C8H8O4Zn (P-1): calculated and measured properties

### Volume
| source | value | notes |
|---|---|---|
| r2SCAN+rVV10 | 9.32 Å³/atom | calculated |
| expt. | 9.98 Å³/atom | 293 K, diffraction |